DFT results

ordered Zr0.5Ti0.5PdSn [P-4m2] | DFT (r2SCAN) | volume per atom 20.6 Å^3/atom
Mo2SSe3, sheet, +1% uniaxial strain along a shortest lattice vector | DFT (r2SCAN) (remark: doubtful) | E_vac − E_CBM 3.97 eV
ordered Hf0.5Zr0.5GeO4 [P2] | DFT-PBE | volume per atom 12.6 Å^3/atom
AuCuSn2 [P-3m1], uniaxial strain ∥ [0001]: +3% | DFT-PBEsol | density of states within about 0.2 eV of the Fermi energy 0.334 states/eV per atom | mean Fermi velocity ⟨v_F⟩ 11.04 10⁵ m/s | uniaxial stress (tension positive) 3.581 GPa
Ge2SiC [P-6m2], at p = 0.5 GPa | r2SCAN+D3(BJ) | volume per atom 21.0 Å^3/atom
Ge3S2Se4, nanosheet | DFT (LDA) (remark: doubtful) | vacuum work function 5.73 eV
Na2ReMoO6 [R-3] | RPBE | density of states within about 0.2 eV of the Fermi energy 0.277 states/eV per atom
Ga4AlP3As2 [Cm] | PET-OMAD-S (machine-learned potential) | volume per atom 21.2 Å^3/atom
zinc tin trioxide (ZnSnO3) [C2/m] | DFT-PBEsol | theoretical direct gap E_g,dir 1.664 eV; vs experiment: ZnSnO3 (R-3): optical gap = 3.7 eV (at an unstated temperature, by optical absorption)
ordered BaZr0.5Ti0.5O3 [Amm2], biaxially strained by -1.5% in the (001) plane | PET-OMat-S (machine-learned potential) | energy relative to the unstrained structure 6.028 meV/atom | mean in-plane stress (negative in compression) -4.544 GPa
SiTi [Fm-3m] | revPBE (remark: without LO-TO splitting) | highest optical phonon frequency at Γ 385 cm^-1
CuAu-ordered Ga0.5Al0.5N | PBE0@PBE | theoretical E_g 4.60 eV
Bi2Te2S, sheet | PBE+rVV10L | E_vac − E_VBM 5.51 eV
Ag2Pb [P6/mmm] | DFT (r2SCAN) | volume per atom 21.8 Å^3/atom
phosphorus(III) bromide (PBr3) [P63], biaxially strained by +0.5% in the (0001) plane | r2SCAN+D3(BJ) | out-of-plane strain ε_⊥ for the (0001) orientation -0.618 %
Cu4MgPb [P-6m2], at p = 10 GPa | DFT-PBEsol | density of states within about 0.2 eV of the Fermi energy 0.172 states/eV per atom
zirconium disulphide (ZrS2) [Pca21], uniaxial strain ∥ [100]: +1.5% | HSE06@PBE | theoretical direct gap E_g,dir 2.232 eV
Ho2Pt7NiSi [Amm2] | DFT-PBE (remark: 4f levels left out) | theoretical band gap on the k-point mesh, which may exceed the true gap (0 if below 0.1 eV) 0.00 eV
α-quartz silicon(IV) oxide, biaxially strained by +1.2% in the (10-10) plane | DFT-PBE (remark: doubtful) | out-of-plane strain ε_⊥ for the (10-10) orientation -0.199 %
Ni5Pd [P-3m1] | RPBE | magnetic moment per atom 0.58 Bohr magnetons per atom
delafossite ScCuO2 [R-3m], uniaxial strain ∥ [0001]: -1.2% | PET-OMAD-S (machine-learned potential) | energy relative to the unstrained structure 1.724 meV/atom | uniaxial stress (tension positive) -3.681 GPa
cadmium diiodide (CdI2), nanosheet, +3% equibiaxial in-plane strain | HSE06@PBE | theoretical direct gap E_g,dir 3.634 eV
ordered Zn0.5Cd0.5SiO3 [Cm], under biaxial strain of +1.5% in the (010) plane, other dimensions fixed | DFT-PBEsol | mean nearest-neighbour distance 1.846 Å | shortest center-to-vertex distance in the Zn coordination polyhedron 1.951 Å | largest Zn–ligand distance in the first coordination shell 2.006 Å
Hf2CN [R-3m], biaxially strained by -0.5% in the (0001) plane | DFT-PBEsol | density of states within about 0.2 eV of the Fermi energy 0.226 states/eV per atom | energy relative to the unstrained structure 1.083 meV/atom | mean in-plane stress (negative in compression) -2.866 GPa
HfZr2Nb2N5 [R3m], uniaxial strain ∥ [0001]: +1% | DFT-PBE | volume per atom 11.5 Å^3/atom
Ge2MoCrTe6, sheet, +2% biaxial strain in its plane | DFT-PBEsol | largest local magnetic moment (spin contribution) 3.284 μB
Ga6P5As [P-4m2], uniaxial strain ∥ [100]: -1% | GLLB-SC (remark: doubtful) | conduction-band effective mass 0.43 m_e
PbCdSe2 [R3m] | GLLB-SC | theoretical E_g 2.15 eV
In2AlP3 [I-4m2] | GFN1-xTB (tight binding) | elastic tensor component C44 35.60 GPa | ν_VRH 0.325 | empirical-model Hv 4.203 GPa | polycrystalline P-wave velocity 5.218 km/s | transverse elastic wave velocity in the polycrystal 2.658 km/s | θ_D^el 305.1 K
Y4AsO4Cl [P2/m], uniaxial strain ∥ [010]: +1% | GLLB-SC | theoretical E_g 2.52 eV
B2PN, nanosheet, +1.5% equibiaxial in-plane strain | WC | frequency of the lowest Γ-point optical mode (negative values denote imaginary frequencies) 137.9 cm^-1
Ag2YAuCl6 [Fm-3m] | DFT-PBE | formation energy from the elements -0.78 eV atom⁻¹